DFT results

CoGa$_{2}$O$_{4}$ in Imma; PBE0; cell volume per atom: 10.2 Å^3/atom
TlSe-type TlInTe$_{2}$; revPBE; cell volume per atom: 36.9 Å^3/atom [experiment: volume 32.38 Å³/atom (diffraction)]
wadeite-type K$_{2}$Si$_{4}$O$_{9}$; PBE; cell volume per atom: 12.5 Å^3/atom [experiment: volume 12.00 Å³/atom (diffraction)]
monazite CePO$_{4}$; revPBE; cell volume per atom: 13.3 Å^3/atom [experiment: volume 12.45 Å³/atom (diffraction)]
β-NaFeO$_{2}$; r2SCAN+D4; cell volume per atom: 13.9 Å^3/atom [experiment: volume 13.60 Å³/atom (diffraction)]
LiZnP in F-43m; HSE06+D3; cell volume per atom: 14.8 Å^3/atom [experiment: volume 16.08 Å³/atom (diffraction)]
Na$_{2}$SO$_{3}$ in P-3; PBE; cell volume per atom: 13.8 Å^3/atom [experiment: volume 13.10 Å³/atom (diffraction)]
Na$_{3}$WO$_{4}$Cl in P4/nmm; HSE06; cell volume per atom: 16.8 Å^3/atom [experiment: volume 16.83 Å³/atom (293 K, diffraction)]
LaAl in Cmcm; r2SCANh; cell volume per atom: 26.6 Å^3/atom
RbCu$_{2}$VS$_{4}$ in Ama2; revPBE; cell volume per atom: 25.6 Å^3/atom [experiment: volume 22.71 Å³/atom (293 K, diffraction)]
VCo$_{3}$ in P6$_{3}$/mmc; r2SCAN0; cell volume per atom: 12.8 Å^3/atom [experiment: VCo3 (P6/mmm): volume 11.21 Å³/atom (diffraction)]
1T-GeI$_{2}$; PBE+D3; cell volume per atom: 35.1 Å^3/atom [experiment: GeI2 (P-6m2): volume 32.94 Å³/atom (diffraction)]
Heusler Co$_{2}$MnGe; r2SCANh; cell volume per atom: 11.5 Å^3/atom
Bi3O4Cl in C2/c; rev-vdW-DF2; cell volume per atom: 18.8 Å^3/atom [experiment: volume 18.66 Å³/atom (293 K, diffraction)]
Tl$_{2}$Hg$_{3}$Te$_{4}$ in C2/c; HSE06+D3; cell volume per atom: 30.3 Å^3/atom [experiment: volume 31.42 Å³/atom (293 K, diffraction)]
Cs$_{3}$Sb$_{2}$Br$_{9}$ in P-3m1; r²SCAN; cell volume per atom: 38.6 Å^3/atom [experiment: volume 37.80 Å³/atom (diffraction)]